Computed values

At the r²SCAN level, RhAuGa3 (C2/m) shows a lattice constant a of 8.407 Å, a b-axis lattice constant of 5.447 Å, a length of lattice vector c of 8.377 Å, a ρ of 10.06 g/cc, a mean NN distance of 2.544 Å and a β (conventional cell) of 118.9 deg. At the HSE06 level, the (11-20) facet of PdPbF6 (R-3m) (7.3 Å thick) shows a calculated energy band gap of 3.64 eV. At the HSE06 level, wurtz-stannite Ag2CdGeS4 shows a calculated largest gap near EF of 1.796 eV and a calculated energy gap between occupied and unoccupied states of 1.796 eV. Measurements on Ag2CdGeS4 (Pna21) find a band gap of 2.32 eV (UV/vis/NIR diffuse reflectance). At the HSE06+D3 level, LaH2I (R-3m) shows a mean atomic volume of 20.8 A^3/atom.